1. SnRaLiNaSe$_{4}$ in I$\bar{4}$, (001) in-plane biaxial strain of -1.6%: HSE06 onset energy of strong light absorption (abs. coeff. 10/μm) 3.592 eV, 589 nm reflectivity 16.38 %, index of refraction at 589 nm 2.360, absorption index k at 589 nm 0.000, index of refraction at 193 nm 2.351, absorption index k at 193 nm 1.606
2. TiTaHfCo$_{6}$Si$_{6}$ in Fmm2, P = 5 GPa: HSE06 calculated band gap 0.00 eV
3. Al$_{6}$C$_{3}$N$_{2}$ in R$\bar{3}$m, +0.5% [1$\bar{1}$00] uniaxial strain: MACE-MPA-0 (machine-learned potential) elastic strain energy 0.236 meV atom⁻¹, uniaxial stress σ (positive in tension) 1.321 GPa
4. Al$_{4}$Ni$_{2}$CoIr in Cm: r2SCAN volume 12.2 Å³ per atom
5. PbRuLa$_{3}$ in Pm$\bar{3}$m, in the unit cell of La$_{3}$RuSn: r2SCAN DOS near E$_{F}$ (about ±0.2 eV) 0.520 states/eV per atom, G$_{VRH}$ 27.83 GPa, Hill-averaged Young's modulus 71.80 GPa, stiffness matrix element C11 97.05 GPa, stiffness matrix element C12 37.04 GPa, stiffness matrix element C44 26.46 GPa
6. ZrO$_{2}$ in P3$_{1}$21: rigid-ion Morse (force field) volume 27.8 Å³ per atom [measured: ZrO2 (P21/c): volume = 11.73 Å³/atom (298 K, diffraction)]
7. CO2 in Pbcn, at 6 GPa: LDA (remark: doubtful: the pseudopotential, basis or grid may have caused an error) conduction-band effective mass 2.03 m₀
8. CdHgSe2 in R3m: B3PW91 calculated band gap 0.72 eV
9. SnCdAg$_{2}$Se$_{2}$Te$_{2}$ in Ama2: PBEsol calculated band gap 0.00 eV
10. In$_{3}$AlRh$_{2}$Ir$_{2}$Fe$_{4}$Hf$_{4}$ in Fmm2: r2SCAN a-axis lattice constant 8.876 Å, lattice parameter b 8.894 Å, c 12.56 Å, density 12.72 g/cm3, average nearest-neighbor distance 2.675 Å
11. YGe2 in P6/mmm: PBEsol ΔE$_{f}$ -0.57 eV per atom
12. Cd$_{2}$Ge$_{3}$O$_{8}$ in C2/m, uniaxial ε_[100] = +2.4%, ε$_{⊥}$ = 0: PBEsol (remark: doubtful) reciprocal of the direction-averaged inverse hole effective mass 1.830 m₀
13. Sb$_{3}$Te$_{4}$ in R$\bar{3}$m: LDA volume 31.1 Å³ per atom
14. CuAuS in Cmcm: LDA DOS near E$_{F}$ (about ±0.2 eV) 0.062 states/eV per atom
15. NbCrSrBaO$_{6}$ in F$\bar{4}$3m, AFM, alternating (001) planes: HSE06 magnetic moment 0.00 Bohr magnetons per atom
16. Sn$_{3}$Cu$_{2}$Ag$_{2}$Pd$_{5}$ in Imm2, -1.2% [001] uniaxial strain: r2SCAN longest Ag–neighbour distance in the first coordination sphere 3.110 Å, average lateral strain 0.480 %